First-principles data

Calculations on Mn<sub>2</sub>NCl in #156 (-1.2% (0001) biaxial strain) with GGA-PBE yield a net spin moment of 0.91 μ_B/atom.
Calculations on Sr3MnGe5O14 in P321 with r²SCAN yield a net spin moment of 0.22 μ_B/atom.
Calculations on HfZr2VN4 in Pmm2 with MS2 (remark: doubtful: the run may have ended in a false, metastable or unconverged electronic or spin state) yield a net spin moment of 0.00 μ_B/atom.
Calculations on PdCo<sub>3</sub> in #65 with GGA-PBE yield a net spin moment of 1.37 μ_B/atom.
Calculations on TiV<sub>3</sub>O<sub>8</sub> in #65 with GGA-PBE yield a net spin moment of 0.25 μ_B/atom.
With DFT-LDA, we obtain for V<sub>3</sub>WS<sub>4</sub>Se<sub>4</sub> in #187 a net spin moment of 0.14 μ_B/atom.
With GGA-PBE, we obtain for L12 MnPt3 in Pm-3m (at 3 GPa) a net spin moment of 1.05 μ_B/atom. When MnPt3 (Cu3Au type, Pm-3m) at ambient pressure is measured, the saturation moment per atom is 1.01 μB (0 K, ordered state).
With PBE+U, we obtain for perovskite RbMnF<sub>3</sub> in #221 a net spin moment of 0.00 μ_B/atom.
With GGA-PBEsol, we obtain for rutile-type VF<sub>2</sub> a net spin moment of 1.00 μ_B/atom.
With GGA-PBE, we obtain for PtRu<sub>2</sub>CoSi<sub>4</sub> in #6 a net spin moment of 0.02 μ_B/atom.
Calculations on Nd<sub>2</sub>CuO<sub>4</sub> in #139 with HSE yield a net spin moment of 0.79 μ_B/atom.
With DFT-LDA, we obtain for Co<sub>2</sub>Ag<sub>3</sub>Cu<sub>11</sub> in #156 ([0001] axis strained uniaxially by -1.6%) a net spin moment of 0.18 μ_B/atom.
Calculations on Sr<sub>3</sub>FeNb<sub>2</sub>O<sub>9</sub> in #164 with PBE+U yield a net spin moment of 0.27 μ_B/atom.
With GGA-PBEsol, we obtain for LuMn6Sn4Ge2 in P6/mmm a net spin moment of 0.94 μ_B/atom.
With GGA-PBEsol, we obtain for CuZrWO<sub>6</sub> in #102 a net spin moment of 0.11 μ_B/atom.
With HSE, we obtain for WV<sub>3</sub>S<sub>4</sub>Te<sub>4</sub> in #156 a net spin moment of 0.28 μ_B/atom.
With r²SCAN, we obtain for Na3Fe2F7 in I4/mmm a net spin moment of 0.00 μ_B/atom.
With AM05, we obtain for AuCr2RuO4 in C2/m (remark: not the ground state) a net spin moment of 0.77 μ_B/atom.
Calculations on TiRhCoAl in #47 with DFT-LDA yield a net spin moment of 0.00 μ_B/atom.
With rev-vdW-DF2, we obtain for CrVN<sub>2</sub>Cl<sub>2</sub> in #187 (remark: not the ground state) a net spin moment of 0.75 μ_B/atom.
Calculations on post-perovskite CaIrO<sub>3</sub> (P = 12 GPa) with r²SCAN (remark: doubtful) yield a net spin moment of 0.20 μ_B/atom. Experiment gives CaIrO3 (Cmcm) at ambient pressure a saturation moment per atom of 0.008 μB (polycrystal, 5 K, SQUID magnetometry).
With GGA-PBEsol, we obtain for La2FeAlO6 in R-3 (+3% biaxial strain in the (0001) plane) (remark: doubtful) a net spin moment of 0.10 μ_B/atom.
Calculations on ScVNb2O8 in C222 with GGA-PBEsol yield a net spin moment of 0.14 μ_B/atom.
With DFT-LDA, we obtain for VNbC2 in P-6m2 a net spin moment of 0.00 μ_B/atom.